Simulation summary

MACE-MPA-0 (machine-learned potential) predicts that orthorhombic ordered Mg0.5Zn0.5Se0.25Te0.75 in Fmm2, No. 42 (-1% uniaxial strain along [100]) has an energy difference ΔE with respect to the unstrained lattice of 0.440 meV/atom and a tension-positive uniaxial stress of -0.467 GPa. PBE+D2 predicts that monoclinic Co3Ni3Pd2 in Pm, No. 6 (+2% biaxial strain in the (001) plane) has a magnetic moment of 1.1 μB per atom. DFT-PBEsol gives Ca2Y2CAs2 in P-6m2 (+3% shear strain between [0001] and [1-100]) (remark: doubtful) a density of states within about 0.2 eV of the Fermi energy of 0.108 states/eV per atom. DFT-PBEsol predicts that cubic BaBiNaO6Zr in F-43m, No. 216 has a V/N of 14 Å^3/atom. HSEsol predicts that orthorhombic O9Pb3Ti2Zr in Cmm2, No. 35 has a calculated smallest direct gap of 4.259 eV. DFT-PBEsol gives orthorhombic ordered Ta0.5Nb0.5O2 in Cmmm, No. 65 a lattice parameter a of 6.972 Å, a lattice constant b of 6.979 Å, a unit cell dimension c of 2.880 Å, a volumetric mass density of 8.008 g/cm^3, a mean distance to the closest neighbouring atom of 2.013 Å and a shortest O–X distance (X in the first shell) of 1.998 Å. SevenNet-l3i5 (machine-learned potential) predicts that cubic perovskite LaO3Ti has a V/N of 12 Å^3/atom. Experiment gives it a volume of 12.05 Å³/atom (diffraction). DFT-PBEsol predicts that hexagonal Al5CuNi4 in P-6m2, No. 187 has a formation energy from the elements of -0.4 eV atom⁻¹. DFT-PBEsol predicts that monoclinic HfO6RuSr2 in C2/m, No. 12 (+4.5% biaxial strain in the (001) plane, other dimensions held) has a density of states within about 0.2 eV of the Fermi energy of 0.299 states/eV per atom, a spin polarisation of the electronic states near the Fermi level of -98.24 %, a maximum site-projected spin moment of 1.093 μ_B, an energy difference ΔE with respect to the unstrained lattice of 56.08 meV/atom and an average in-plane stress (tensile positive) of 14.56 GPa. DFT-PBEsol gives monoclinic C6Si5Sn in Cm, No. 8 a shortest Si–X distance (X in the first shell) of 1.827 Å and a longest center-to-vertex distance in the Si coordination polyhedron of 1.958 Å. DFT-PBEsol gives orthorhombic As2Ba2Ca in Cmc21, No. 36 (+3.6% biaxial strain in the (001) plane, other dimensions held) a mean distance to the closest neighbouring atom of 3.081 Å, a shortest Ca–X distance (X in the first shell) of 2.924 Å and a longest center-to-vertex distance in the Ca coordination polyhedron of 3.055 Å. PBE+D3(BJ) gives monoclinic AsCd2PTe6 in Cm, No. 8 (+1.5% uniaxial strain along [010]) a V/N of 31 Å^3/atom. DFT-PBEsol gives CoCuAl2 in P4/mmm (at 6 GPa) a V/N of 12 Å^3/atom. TPSS gives monoclinic ordered Ta1.5Nb0.5O5 in Pm, No. 6 a calculated energy gap of 1.9 eV. rev-vdW-DF2 gives AgLaNCl in R3m a V/N of 20 Å^3/atom. Tersoff (force field) predicts that GeSi3 in R3m (-2.4% uniaxial strain along [0001]) has a V/N of 20 Å^3/atom. SevenNet-l3i5 (machine-learned potential) gives tetragonal Cd2HgSSe2 in I-4m2, No. 119 a formation energy from the elements of -0.5 eV atom⁻¹. PBE+D3(BJ) gives trigonal MoSSe in P-3m1, No. 164 (+1.2% biaxial strain in the (0001) plane) a lowest zone-centre optic mode frequency (negative when imaginary) of 30.69 cm-1, a mean high-frequency relative permittivity of 13.79 and an orientationally averaged refractive index in the long-wavelength limit of 3.713. DFT-PBEsol gives monoclinic ordered InP0.375As0.625 in Pm, No. 6 a V/N of 27 Å^3/atom. BLYP gives trigonal ordered HgS0.5Se0.5 in P3m1, No. 156 a formation energy from the elements of -0.3 eV atom⁻¹. DFT-PBE predicts that Mg3ZnO4 in Cmmm (remark: doubtful: it includes the strain energy of another functional's geometry) has an energy relative to the R-3m phase of -0.70 meV/atom. DFT-PBEsol gives BaCaTi2O6 in R3m a calculated smallest direct gap of 2.309 eV. DFT-r2SCAN predicts that AgCu2Sn in Pm has a V/N of 16 Å^3/atom. PBE+D3(BJ) predicts that VSe2 in P-3m1 (on the lattice of SnSe2) (remark: without LO-TO splitting) has a highest phonon wavenumber at q = 0 (without LO–TO splitting) of 204 cm-1.